Calculated properties

Calculations on PbSi₅C₆ (P3m1) with GFN1-xTB (tight binding) yield a cell volume per atom of 12 Å³/atom.
Calculations on Nb₅C₂N₃ (R3̄m) (under an applied pressure of 8 GPa) with GGA-PBEsol yield a density of states N(E) averaged over approximately E_F ± 0.2 eV of 0.425 states/eV per atom.
Calculations on WSeTe (P-6m2) with rev-vdW-DF2 yield a mass density of 9.385 g cm⁻³, a ⟨d_NN⟩ of 2.647 angstrom, an a of 3.421 angstrom and an average of the 6 shortest interatomic distances from the W site of 2.647 angstrom.
Calculations on TaWN2 (Pmm2) (+3% biaxial strain in the (010) plane) with vdW-DF2 yield a density of states N(E) averaged over approximately E_F ± 0.2 eV of 0.490 states/eV per atom, an average v_F of 4.273 10⁵ m/s, an energy relative to the unstrained structure of 39.60 meV atom⁻¹ and a mean in-plane stress (negative in compression) of 17.61 GPa.
With PBEsol0, we obtain for SnSi₂C₃ (P3m1) a calculated band gap of 1.9 eV.
Calculations on V₅MoN₆ (P6̄m2) with PET-OMat-S (machine-learned potential) yield a compression modulus of 351 GPa.
With GGA-PBE, we obtain for BaLa2Cu2O6 (I4/mmm) (on the lattice of SrLa2Cu2O6) a density of states N(E) averaged over approximately E_F ± 0.4 eV of 0.212 states/eV per atom.
Calculations on Heusler LiNi₂Sn (+2% biaxial strain parallel to (110), zero out-of-plane strain) with GGA-PBE yield a density of states N(E) averaged over approximately E_F ± 0.2 eV of 0.661 states/eV per atom, an average v_F of 5.049 10⁵ m/s, an energy relative to the unstrained structure of 7.912 meV atom⁻¹ and a mean in-plane stress (negative in compression) of 4.582 GPa.
With MACE-MPA-0 (machine-learned potential), we obtain for K2PbSiTe4 (C2/m) (-0.75% biaxial strain in the (001) plane) a cell volume per atom of 34 Å³/atom.
With PET-MAD-S 1.6 (machine-learned potential), we obtain for TiPdAgAl (F4̄3m) a stiffness matrix element C11 of 131.8 GPa, a stiffness matrix element C12 of 135.6 GPa and a stiffness matrix element C44 of 61.93 GPa.
With GGA-PBEsol, we obtain for wurtzite CdS (P63mc) (+3% uniaxial strain along [11-20]) a cell volume per atom of 25 Å³/atom. Experiment gives unstrained CdS (P63mc) a volume of 25.12 Å³/atom (diffraction).
Calculations on hexagonal Na3Sb (P63/mmc) (+0.8% biaxial strain in the (0001) plane) with RPBE yield a calculated band gap of 0.4 eV. Experimentally, Na3Sb (hexagonal, Na3As type, P63/mmc) has a band gap of 1.1 eV (n-type).
Calculations on La₂SSe₂ (P6̄m2) (under biaxial strain of -0.5% in the (101̄0) plane) with PET-OMat-S+D3(BJ) (machine-learned potential) yield an energy relative to the unstrained structure of 0.369 meV atom⁻¹ and a mean in-plane stress (negative in compression) of -0.352 GPa.
Calculations on AgNO₂ (Imm2) (ε_[100] = +2.4%, uniaxial) with r²SCAN+D3(BJ) yield an a of 3.279 angstrom, a lattice parameter b of 6.285 angstrom, a cell parameter along the c axis of 5.122 angstrom, a mass density of 4.842 g cm⁻³, a ⟨d_NN⟩ of 1.503 angstrom and an average transverse strain of -0.559 %. When AgNO2 (Imm2) is measured, a = 3.528, b = 6.172, c = 5.181 Å (diffraction, on the paper's own axes). When unstrained AgNO2 (Imm2) is measured, the density is 4.35 g/cm³ (298 K).
Calculations on Li2SiO3 (Cmc21) (-1.6% biaxial strain in the (100) plane) with GGA-PBE yield a m_e* of 0.57 m₀.
Calculations on Ge₃Si₃N₈ (P6̄) (under an applied pressure of 20 GPa) with GGA-PBE yield a ΔV/V_0 of -8.520 %.
With r²SCAN, we obtain for WTiV₂O₈ (Pm) (+5.4% shear, axes [010] and [001]) a net magnetic moment μ of 0.3 μ_B/atom.
Calculations on TaN (P6₃mc) with r²SCAN yield a compression modulus of 263 GPa. Experimentally, TaN (phase not stated) has a bulk modulus of 288 GPa.
With SevenNet-l3i5+D3(BJ) (machine-learned potential), we obtain for SnSiO4 (P21) (+0.5% biaxial strain in the (010) plane) a cell volume per atom of 14 Å³/atom.
With GGA-PBEsol, we obtain for CaIn₂Sn (P4/mmm) a heat of formation of -0.4 eV/atom.
With GGA-PBEsol, we obtain for α-Fe a total density of states (TDOS) at E_F of 0.941 states/eV per atom, an average v_F of 4.204 10⁵ m/s, a spin polarization P close to the Fermi level of 46.46 %, an arithmetic mean of the Voigt and Reuss shear moduli of 102.1 GPa, an isotropic Young's modulus in the Voigt–Reuss–Hill (VRH) scheme of 264.8 GPa and a stiffness matrix element C11 of 316.6 GPa. In the lab, it shows a shear modulus of 82 GPa (α, 293 K), a Young's modulus of 205 GPa (polycrystal, mean of compiled measurements) and a C11 of 228 GPa (single crystal, 298 K, adiabatic).
With MACE-MPA-0 (machine-learned potential), we obtain for InSnTe₂ (P4/mmm) a lowest Γ-point phonon frequency excluding acoustic modes (imaginary reported as negative) of 29.67 cm^-1.
Calculations on Ta₄CN (P312) with PBE+rVV10L yield a density of states N(E) averaged over approximately E_F ± 0.4 eV of 0.318 states/eV per atom.
Calculations on GaInPSb (Pmm2) with WC yield a lowest Γ-point phonon frequency excluding acoustic modes (imaginary reported as negative) of 51.29 cm^-1.
Calculations on MnCoSi (Pnma) with GGA-PBE yield a density of states N(E) averaged over approximately E_F ± 0.4 eV of 0.719 states/eV per atom, a spin polarization P close to the Fermi level of -17.46 % and a maximum site-projected spin moment of 2.661 μB. In the lab, it shows an ordered moment of 3 μB (TiNiSi type, for Mn, approximate).
With GGA-PBE, we obtain for Mg₅ZnO₆ (P3̄m1) a hole effective mass (harmonic mean over directions) of 1.682 m₀.
With PBE0, we obtain for RbCl (Fm-3m) (on the lattice of CsCl) a calculated band gap of 6.5 eV. In the lab, unstrained RbCl (NaCl structure, Fm-3m) shows a band gap of 8.35 eV.
Calculations on LaCu3Sn2 (P6/mmm) with GGA-PBE yield a calculated band gap of 0.0 eV.
With GGA-PBEsol, we obtain for FeCo₂ (P3̄m1) a cell volume per atom of 11 Å³/atom.
With SevenNet-l3i5 (machine-learned potential), we obtain for SnGe4 (I-4m2) a compression modulus of 56 GPa.
With MACE-MPA-0 (machine-learned potential), we obtain for Zn₃O₂Se (Imm2) (remark: without LO-TO splitting) a highest-frequency Γ mode without LO–TO splitting of 425 cm^-1.
With GGA-PBE, we obtain for Al2AsSb (P-4m2) (-1% uniaxial strain along [110]) an energy relative to the unstrained structure of 0.534 meV atom⁻¹ and a uniaxial stress (+ tensile, − compressive) of -0.630 GPa.